First-principles data

r²SCAN run on CdHfF6 (space group Fm-3m), at 16 GPa finished: ε(0) = 26.9
PBEsol run on MgLa2GeO6 (space group R-3) finished: ε(0) = 27.3
r²SCAN run on orthorhombic CsO2Cl (space group No. 63) finished: ε(0) = 5.8
PBEsol run on rhombohedral RbNaSn2Cl6 (space group No. 146), lattice fixed to that of KNaSn2Cl6 finished: ε(0) = 23.2
r²SCAN run on monoclinic silicon(IV) oxide (space group No. 9), +1.6% biaxial strain parallel to (010) finished: ε(0) = 3.8 [expt.: unstrained SiO2 (amorphous): static permittivity 3.9 (298 K)]
r²SCAN run on monoclinic Zn2Ge2P3As (space group No. 5) finished: ε(0) = 12.8
PBEsol run on orthorhombic Al3GaP2As2 (space group No. 38), +0.8% [100] uniaxial strain (remark: doubtful) finished: ε(0) = 11.8
r²SCAN run on cubic Cd6ZrO8 (space group No. 225) (remark: doubtful) finished: ε(0) = 16.2
PBEsol run on tetragonal MgCd4Te5 (space group No. 119) (remark: doubtful) finished: ε(0) = 10.9
r²SCAN run on rhombohedral LiCaBr3 (space group No. 161) finished: ε(0) = 9.1
PBEsol run on monoclinic K2CaCd2Te4 (space group No. 12) (remark: doubtful) finished: ε(0) = 12.5
PBEsol run on Na2YBiTe4 (space group P2/m), -2% biaxial strain in the (100) plane finished: ε(0) = 22.5
PBEsol run on Mg4TaNbN6 (space group Cm), at 7.5 GPa finished: ε(0) = 27.6
r²SCAN run on monoclinic KSeO2H (space group No. 11) finished: ε(0) = 5.0
PBEsol run on β-trigermanium tetranitride, -2% biaxial strain parallel to (10-10) finished: ε(0) = 10.3 [expt.: Ge3N4 (phase not stated): static permittivity 6.5 (film)]
r²SCAN run on zinc blende ZnS (space group No. 216), +2% strain along [001], no Poisson relaxation finished: ε(0) = 8.8 [expt.: unstrained ZnS (F-43m): static permittivity 8.9 (300 K, oscillator fit to infrared reflectivity)]